Compound; Symmetry; Case; observed; Functional; Remark; Result
Zn5Pb2MgTe8; P3m1; -; -; PET-MAD-S 1.6 (machine-learned potential); without LO-TO splitting; top zone-centre optical mode 266 cm^-1
GaTlSeTe; P3m1; -; -; PET-OMAD-S+D3(BJ) (machine-learned potential); -; elastic stiffness coefficient c44 15.35 GPa
Ba2H3NSe6; P-62m; -; -; MACE-MPA-0 (machine-learned potential); without LO-TO splitting; top zone-centre optical mode 2146 cm^-1
RbPdFeF5; Imma; -; -; PBE+U; -; E_f -2.36 eV/atom
Ni5Pt6Mn; P4/mmm; -; -; PET-OMat-S (machine-learned potential); without LO-TO splitting; top zone-centre optical mode 265 cm^-1
VCa3O4; Pm-3m; -; -; r²SCAN; -; "polycrystalline shear modulus in the Voigt-Reuss-Hill approximation 89.26 GPa; Young's modulus (Voigt–Reuss–Hill average) 217.9 GPa; max. atomic spin moment ms 2.336 μB; Poisson's ratio νH in the Hill approximation 0.221; polycrystalline longitudinal elastic wave velocity vl 8.061 km s⁻¹; transverse elastic wave velocity in the polycrystal 4.826 km s⁻¹"
cubic LAO; -; -2% [001] uniaxial strain; unstrained LaAlO3 (Pm-3m): volume 11.08 Å³/atom (diffraction); MS2; -; volume 10.7 A^3/atom
Cu2TeSe; P3m1; -; -; LDA; -; mean density of states in a window of roughly ±0.4 eV centred on EF 0.339 states/eV per atom